First-principles data

InGaSSe, sheet, +0.75% biaxial strain in its plane; HSE06@PBE; calculated smallest direct gap 2.186 eV
SnGeSSe in R3m; r2SCAN; calculated smallest direct gap 0.431 eV
CsLiClBr in R3m, at a pressure of 1.5 GPa; r2SCAN; calculated smallest direct gap 4.827 eV
w-boron nitride in P6_3mc; HSEsol; calculated smallest direct gap 9.826 eV; vs lab value: BN (hexagonal (layered), P63/mmc): smallest direct gap 6.42 eV (film, 300 K, photocurrent excitation spectroscopy)
Ge2CO2 in I-4m2, (001)-plane biaxial strain: +1%, cell clamped out of plane; PBE0@PBE; calculated smallest direct gap 3.410 eV
Cs3La3Si2I4 in Cc, (001) plane strained biaxially by +0.5%; PBE; calculated smallest direct gap 0.640 eV
anatase-type ZrO2 in I41/amd; GW (G₀W₀@PBE); calculated smallest direct gap 5.887 eV; vs lab value: ZrO2 (monoclinic, P21/c): smallest direct gap 5.3 eV (electron energy loss spectroscopy)
HfZrGe2O8 in P-4m2, constrained to the HfZrTi2O8 lattice; PBE; calculated smallest direct gap 0.770 eV
lutetium bismuth aluminum oxide LuBiAl2O6 in P4/mmm; HSE06; calculated smallest direct gap 4.061 eV
Al5BN6 in P3m1; PBEsol; calculated smallest direct gap 4.125 eV
gallium aluminum phosphide Ga2AlP3 in P3m1, (0001) plane strained biaxially by +1%; HSE06@PBE; calculated smallest direct gap 2.587 eV
6H-silicon carbide in P6_3mc; PBEsol; calculated smallest direct gap 3.025 eV; vs lab value: SiC (cubic, F-43m): smallest direct gap 6.0 eV (300 K)
ordered Ge0.9Si0.1 in R3m, +2.25% [1-100]/[0001] shear strain; PBE+D3(BJ); calculated smallest direct gap 0.254 eV
SiGe3S8 in C2; HSE06@PBE; calculated smallest direct gap 3.055 eV
zinc-blende copper(I) bromide; PBE; calculated smallest direct gap 0.413 eV; vs lab value: band gap 3.05 eV (zinc blende, 298 K)
CdZnBr4, sheet; PBE+D3; calculated smallest direct gap 3.285 eV
GaAl2N2P in P2_1, +3% strain applied along the [100] axis; HSE06@PBE; calculated smallest direct gap 3.491 eV
cubic tungsten trioxide; LAK; calculated smallest direct gap 2.298 eV; vs lab value: WO3 (P21/c): smallest direct gap 3.5 eV (direct optical gap, photoelectrochemical)
Bi2O3 (bismuth oxide) in R-3c; LDA; calculated smallest direct gap 2.225 eV; vs lab value: Bi2O3 (β, tetragonal, P-421c): band gap 2.58 eV
wurtzite aluminum antimonide; GW (G₀W₀@PBE); calculated smallest direct gap 1.550 eV; vs lab value: AlSb (F-43m): smallest direct gap 2.22 eV (300 K, optical)
ordered In0.75Ga0.25S, two-dimensional (2D) nanosheet, -0.5% equibiaxial in-plane strain; HSE03; calculated smallest direct gap 2.909 eV
scandium indium aluminum oxide Sc2InAlO6 in R3; PBE; calculated smallest direct gap 3.913 eV
lutetium yttrium scandium oxide LuYSc2O6 in P4/mmm; PW91; calculated smallest direct gap 2.504 eV
SnSiO4 in Cmmm, -1.5% biaxial strain in the (001) plane; PBE; calculated smallest direct gap 2.025 eV
Cd2SSe in P3m1; HSE06@PBE; calculated smallest direct gap 1.476 eV
ordered Ge0.375Si0.625 in Pm, -0.8% strain applied along the [100] axis; GFN1-xTB (tight binding); calculated smallest direct gap 0.161 eV
Sb2SSeTe in R3m, (0001) plane strained biaxially by -1.5%; PBE0 (remark: doubtful: the step to a band edge, which was taken from another method's bands, may not hold here); calculated smallest direct gap 0.905 eV
barium calcium hafnium oxide Ba2CaHf3O9 in P4/mmm; LDA; calculated smallest direct gap 3.704 eV
PbO (lead(II) oxide), two-dimensional (2D) nanosheet, -0.5% equibiaxial in-plane strain; HSE06; calculated smallest direct gap 3.440 eV
ScTaO4 (scandium tantalate) in Cmmm; GW (G₀W₀@PBE); calculated smallest direct gap 3.938 eV
K3CO3F in R-3c, (10-10) plane strained biaxially by +1%; HSE06@PBE; calculated smallest direct gap 5.588 eV
8H-zinc sulfide; PBE; calculated smallest direct gap 2.122 eV; vs lab value: band gap 3.83 eV (8H)